ScGaN2 in P3m1, +3% biaxial strain in the (11-20) plane / DFT (PBEsol) / volume 13 A^3/atom
L10 NiFe, uniaxially strained by +1.5% along [001] / DFT (PBE) / volume 11 A^3/atom [observed: unstrained NiFe (P4/mmm): volume = 11.49 Å³/atom (diffraction)]
lead metastannate in I4/m / DFT (PBE) / volume 18 A^3/atom [observed: PbSnO3 (Fd-3m): volume = 15.39 Å³/atom (diffraction)]
Tl2CrMnCl6 (thallium chromium manganese chloride) in P4/mmm, uniaxially strained by -3% along [100] / PET-OMat-S (machine-learned potential) / volume 25 A^3/atom